Simulation summary

When tetragonal zircon BiVO4 (I41/amd) (+1.5% uniaxial strain along [001]) is calculated with revTPSS, the mean atomic volume is 14.6 Å3/atom. Experiment gives unstrained BiVO4 (I41/amd) a volume of 14.63 Å³/atom (diffraction).

We ran r2SCAN meta-GGA on β-Ni₄Mo and found that its mean atomic volume is 11.3 Å3/atom. Measurements on it find a volume of 11.66 Å³/atom (diffraction).

When Co₂AgBO₄ (I4̄2m) is calculated with HSE06 hybrid DFT (remark: not the ground state), the E_form is -1.57 eV per atom.

We ran HSE06 hybrid DFT on Au2CdSiSe3Te (Cm) and found that its highest Γ-point phonon frequency of the simulation cell is 426.3 cm^-1.

We ran HSE06 hybrid DFT on Ga₂ZnLa₃ (P4/mmm) and found that its E_form is -0.54 eV per atom.

When CoMg₅ (P4/mmm) is calculated with WC, the DOS within ~0.2 eV of EF is 0.494 states/eV per atom.

We ran rev-vdW-DF2 on SrGeNb2O8 (C2/m) and found that its calculated bandgap energy is 3.65 eV.

When CuMgP (P4/nmm) is calculated with HSE06 hybrid DFT, the calculated direct gap Eg,dir is 1.279 eV and the mh* (harmonic average over directions) is 0.202 mₑ.

When fluorite-type nickel disilicide (biaxially strained by +2.25% in the (110) plane) is calculated with rVV10, the DOS within ~0.2 eV of EF is 0.324 states/eV per atom, the mean carrier speed at the Fermi energy is 6.616 10⁵ m/s, the elastic strain energy is 7.716 meV atom⁻¹ and the half-trace of the in-plane stress tensor (compression negative) is 4.443 GPa.

When In₂Ir₃CoZr₂ (C222) (biaxially strained by +3% in the (010) plane) is calculated with r2SCAN meta-GGA, the calculated bandgap energy is 0.00 eV.

When Cd₂MgS₂Te (P3m1) is calculated with HSE06 hybrid DFT, the calculated direct gap Eg,dir is 1.012 eV.

When Au₃AgPd₄Sc₄ (Imm2) is calculated with DFT (PBEsol), the DOS within ~0.4 eV of EF is 0.533 states/eV per atom, the highest Γ-point phonon frequency of the simulation cell is 243.9 cm^-1 and the mixing energy relative to ScPdAg and ScPdAu in the I4mm structure is -3.913 meV atom⁻¹.

When MgCa₂SbAs (Cmc2₁) is calculated with DFT (PBEsol) (remark: without LO-TO splitting), the highest-frequency Γ mode without LO–TO splitting is 293 cm^-1.

When Al₈Nb₃Y (R3m) is calculated with MACE-MPA-0 (machine-learned potential) (remark: without LO-TO splitting), the highest-frequency Γ mode without LO–TO splitting is 510 cm^-1.

When AlBN₂ (Cm) (biaxially strained by +0.75% in the (001) plane) is calculated with r2SCAN+rVV10, the elastic strain energy is 1.543 meV atom⁻¹ and the half-trace of the in-plane stress tensor (compression negative) is 4.059 GPa.

We ran TPSS on Hf2S3Te (P3m1) (remark: doubtful: it includes the strain energy of another functional's geometry) and found that its E_form is -1.40 eV per atom.